First-principles data

LC-ωPBE gives stannite-type CuMn2InSe4 (I-42m, #121) (uniaxial strain ∥ [110]: +1%) a calculated smallest valence-to-conduction band gap at the same k-point of 6.426 eV and a maximum spin magnetic moment on a single atom of 4.536 μB. GW (G0W0@HSE06) predicts that BaCdAsF (P4/nmm, #129) (uniaxial strain ∥ [001]: +1.5%) has a calculated smallest valence-to-conduction band gap at the same k-point of 2.017 eV. HSE gives InB4N5 (Imm2, #44) a calculated smallest valence-to-conduction band gap at the same k-point of 3.528 eV and a median optical excitation energy of 11.54 eV. HSE predicts that Cu2CdSiS4 (I-42m, #121) has a calculated smallest valence-to-conduction band gap at the same k-point of 2.332 eV and a median optical excitation energy of 7.041 eV. When Cu2CdSiS4 (Pmn21) is measured, the band gap is 2.52 eV (powder, UV/Vis/NIR diffuse reflectance). r²SCAN gives C18H16Cl2N4Pd (P-1, #2) (under 0.5 GPa) a calculated smallest valence-to-conduction band gap at the same k-point of 2.811 eV. HSE06+D3 predicts that AlGaS2Se (Cmc21) (+1.6% biaxial strain in the (010) plane) has a calculated smallest valence-to-conduction band gap at the same k-point of 3.323 eV, a hole effective mass (harmonic mean over directions) of 0.832 m0, an energy relative to the unstrained structure of 5.229 meV atom⁻¹ and a half-trace of the in-plane stress tensor (compression negative) of 2.577 GPa. rVV10 gives C27H22N2O (P-1) (at 3 GPa) a calculated smallest valence-to-conduction band gap at the same k-point of 1.886 eV. HSE gives ZnZrF6 (P-31c, #163) a calculated smallest valence-to-conduction band gap at the same k-point of 8.512 eV. HSE06+D3 gives Ge3As2Sb (C2/m, #12) a calculated smallest valence-to-conduction band gap at the same k-point of 0.625 eV. mBEEF predicts that CO2 (P42/mnm, #136) (under 3 GPa) has a calculated smallest valence-to-conduction band gap at the same k-point of 8.129 eV. SCC-DFTB+LJ (tight binding) gives C36H30O6 (P-1, #2) a calculated smallest valence-to-conduction band gap at the same k-point of 1.636 eV. B3PW91 gives K2TeBrCl5 (I4mm, #107) (uniaxial strain ∥ [100]: +1.2%) a calculated smallest valence-to-conduction band gap at the same k-point of 3.746 eV.